Task: estimate the GGA-PBEsol result for monoclinic PtNi2 in C2/m.
Answer: density of states N(E) averaged over approximately E_F ± 0.2 eV 1.608 states/eV per atom, spin polarization near the Fermi level -73.83 % and highest spin moment of any atom 0.795 Bohr magnetons

Task: estimate the MACE-MPA-0 (machine-learned potential) result for LuAlO3 in P63/mmc.
Answer: total energy with respect to the R-3c structure -13.48 meV/atom

Q: What does r²SCAN+D3(BJ) give for bcc metallic silver?
A: The Fermi velocity averaged over the Fermi surface is 14.44 10⁵ m/s, the c11 is 103.1 GPa, the c12 is 112.8 GPa and the c44 is 63.04 GPa.

Q: What does GFN1-xTB (tight binding) give for rhombohedral ordered Ge0.2Si0.8C in R3m (-1.5% equibiaxial strain in (0001))?
A: The average electron effective mass is 0.48 mₑ.

Q: What does r²SCAN give for cubic elemental tantalum in Im-3m?
A: The density of states N(E) averaged over approximately E_F ± 0.2 eV is 1.255 states/eV per atom, the Fermi velocity averaged over the Fermi surface is 6.181 10⁵ m/s, the Hill shear modulus is 67.15 GPa, the E_VRH is 181.6 GPa, the c11 is 276.4 GPa and the c12 is 169.1 GPa.
In the lab, it shows a shear modulus of 69 GPa (0 K), a Young's modulus of 186 GPa (wire), a C11 of 260.2 GPa (bcc, 298 K) and a C12 of 161.1 GPa (bcc, single crystal, 300 K).

Task: estimate the SevenNet-l3i5+D3(BJ) (machine-learned potential) result for trigonal ordered InTe0.25Se0.25S0.5 in P3m1.
Answer: Hill shear modulus 10.24 GPa, E_VRH 27.38 GPa, c11 56.68 GPa, c12 29.33 GPa, c13 15.33 GPa and c33 33.49 GPa

Q: What does GGA-PBE give for cubic LiAg2Ge in Fm-3m?
A: The min. optical phonon freq. at Γ (imag. as negative) is 88.12 1/cm.

Q: What does GGA-PBE give for Cs3YbF6 in Fm-3m (remark: 4f levels left out)?
A: The calculated min. direct gap is 5.988 eV.

Q: What does r²SCAN give for orthorhombic KBiHf2O6 in Pmm2?
A: The average electron effective mass is 1.24 mₑ.

Task: estimate the PBE+D3(BJ) result for trigonal ordered SnS1.75Te0.25 in P3m1.
Answer: volume 24 A^3/atom

Task: estimate the GGA-PBEsol result for hexagonal IrCo7 in P-6m2 (+1.5% equibiaxial strain in (0001)).
Answer: volume 11 A^3/atom

Q: What does PET-OMAD-S+D3(BJ) (machine-learned potential) give for AgCuS in Pnma (+1.5% uniaxial strain along [010]) (remark: doubtful: it relaxed to a cell whose proportions differ from the given one's by over 8%)?
A: The volume is 16 A^3/atom.
As measured, unstrained AgCuS (Pmc21) has a volume of 17.63 Å³/atom (120 K, diffraction).

Q: What does PET-OMat-S+D3(BJ) (machine-learned potential) give for monoclinic ordered Zn0.75Hg0.25Se in Pm?
A: The min. optical phonon freq. at Γ (imag. as negative) is 19.19 1/cm.

Task: estimate the MACE-MPA-0 (machine-learned potential) result for rhombohedral Zn3InScO6 in R3m.
Answer: volume 13 A^3/atom

Task: estimate the GGA-PBEsol result for β-silver aluminium oxide (+2.4% (010) biaxial strain, out-of-plane dimension fixed) (remark: doubtful).
Answer: ⟨ε_∞⟩ 4.473 and long-wavelength refractive index n_∞ averaged over polarisation directions 2.115

Task: estimate the PBE+D3(BJ) result for tetragonal ordered Mg0.5Cd0.5Te in P-4m2 (-1.2% uniaxial strain parallel to [001]).
Answer: volume 34 A^3/atom

Task: estimate the GGA-PBEsol result for PdNi3Ge4 in Pm (-3% uniaxial strain along [100]).
Answer: density of states N(E) averaged over approximately E_F ± 0.2 eV 0.331 states/eV per atom, strain energy per atom 6.209 meV/atom and uniaxial stress (tension positive) -4.314 GPa

Task: estimate the HSEsol result for tetragonal BaSnO2 in P4mm.
Answer: calculated electronic band gap 1.4 eV

Q: What does LDA give for SnMoS4 in P-6m2 (+2% biaxial strain in the (0001) plane)?
A: The volume is 19 A^3/atom.

Q: What does GGA-PBE give for FeCoPdNi in Pmmm?
A: The volume is 12 A^3/atom.

Task: estimate the EAM (force field) result for FePtNi in P3m1.
Answer: c44 44.56 GPa, Poisson's ratio ν_H in the Hill approximation 0.372, polycrystalline longitudinal sound velocity 4.067 km s⁻¹, transverse elastic wave velocity in the polycrystal 1.836 km s⁻¹ and elastic Debye temperature θ_D 268.2 K

Q: What does PET-OMAD-S (machine-learned potential) give for tetragonal MgPbBi2 in P4/mmm (-1.2% equibiaxial strain in (001))?
A: The volume is 28 A^3/atom.

Q: What does HSE06@PBE give for LiBiMoO6 in Imma?
A: The calculated min. direct gap is 2.884 eV.

Q: What does r²SCAN give for trigonal Nb4CN3 in P3m1 (P3m1 chemical order, 25% hetero-pairs)?
A: The density ρ is 7.990 g/cm³, the nearest-neighbor distance averaged over all atoms is 2.197 Å, the lattice parameter along the a axis is 3.117 Å and the c lattice constant is 21.03 Å.